DFT results

| Compound | Space group | System | Method | Remark | Cell volume per atom [A^3/atom] | measured |
|---|---|---|---|---|---|---|
| wurtzite AlN | P63mc, No. 186 | ε_[11-20] = -0.75%, uniaxial | DFT-PBEsol | - | 10.4 | unstrained AlN (P63mc): volume 10.43 Å³/atom (diffraction) |
| anatase O2Ti | I41/amd, No. 141 | at 1.5 gigapascals | DFT (LDA) | - | 10.9 | O2Ti (I41/amd) at ambient pressure: volume 11.36 Å³/atom (diffraction) |
| α-GeTe | - | (11-20) biaxial strain, ε = +3% | CHGNet 0.3.0 (machine-learned potential) | doubtful | 27.6 | unstrained GeTe (Fm-3m): volume 27.16 Å³/atom (diffraction) |
| zinc-blende InP | F-43m | +0.75% biaxial strain in the (111) plane | PBEsol+D3(BJ) | - | 24.9 | unstrained InP (F-43m): volume 25.27 Å³/atom (diffraction) |